MnCoGe in P63/mmc
functional: DFT-LDA
density of states within about 0.2 eV of the Fermi energy: 0.733 states/eV per atom
spin polarization near EF: -9.67 %
highest spin moment of any atom: 2.846 μ_B
measured: ordered moment = 2.4 μB (hexagonal Ni2In-type, for Mn, NMR)

TaNbS5 in I4mm, #107
functional: r2SCAN meta-GGA
density of states within about 0.2 eV of the Fermi energy: 0.424 states/eV per atom

PbRuP2 in R3m, #160
functional: revTPSS
density of states within about 0.2 eV of the Fermi energy: 0.654 states/eV per atom
mean Fermi velocity ⟨vF⟩: 4.630 10⁵ m/s

WTiS3Te in P3m1, #156
functional: PBE+D3(BJ)
density of states within about 0.2 eV of the Fermi energy: 0.338 states/eV per atom
highest spin moment of any atom: 0.064 μ_B